HSE predicts that Nb3CrC4 (Pm-3m, No. 221) ((001) biaxial strain, ε = +2%) has a calculated bandgap energy of 0.00 eV.
In experiments on BaFeO3 (R3m), the volume is 13.08 Å³/atom (293 K, diffraction). rSCAN gives cubic BaFeO3 (Pm-3m) a mean atomic volume of 12.2 Å³/atom.
GAM gives Mg6NPAs2 (Fm-3m, No. 225) a polycrystalline shear modulus in the Voigt-Reuss-Hill approximation of 39.10 GPa, a Young's modulus E in the Hill approximation of 97.05 GPa, an elastic constant C11 of 130.1 GPa, an elastic constant C12 of 28.64 GPa, an elastic constant C44 of 32.81 GPa and a Poisson's ratio (Hill) of 0.241.
HISS predicts that TiZn2Sb (P4/mmm) has a lowest q = 0 optical phonon frequency ν_opt (minus sign if imaginary) of 102.6 cm-1.
DFT-LDA predicts that Cd2SnSiAs4 (I-42m) has a mean atomic volume of 25.2 Å³/atom.
optB88-vdW predicts that Al3P2As (Imm2, No. 44) (+1.5% (100) biaxial strain, out-of-plane dimension fixed) has a calculated bandgap energy of 1.54 eV.
GGA-PBEsol gives Mg3BeSe2Te2 (R3m, No. 160) an elastic constant C13 of 30.21 GPa, an elastic constant C33 of 86.36 GPa, an elastic constant C44 of 13.79 GPa, a Poisson's ratio (Hill) of 0.333, a longitudinal sound speed in the polycrystalline material of 4.243 km s⁻¹ and a speed of sound (shear waves, polycrystal) of 2.121 km s⁻¹.
HISS+SOC gives SrSn4Se2S3 (Imm2, No. 44) a calculated bandgap energy of 0.53 eV.
r²SCAN predicts that TiAl5 (P6322, No. 182) has a mean atomic volume of 16.0 Å³/atom.
r²SCAN predicts that LaYMn2Ru2P4 (C222, No. 21) has an average distance between Y and its 22 nearest neighbours of 3.351 angstrom.
GFN1-xTB (tight binding) gives ordered W0.75Mo0.25Se2 (P-6m2, No. 187) (+2.4% (0001) biaxial strain, out-of-plane dimension fixed) (remark: doubtful: it relaxed to a cell whose proportions differ from the given one's by over 8%) a lowest q = 0 optical phonon frequency ν_opt (minus sign if imaginary) of 12.58 cm-1.
SCAN+rVV10 predicts that PbS2 (I4/mcm) has a mean atomic volume of 23.4 Å³/atom.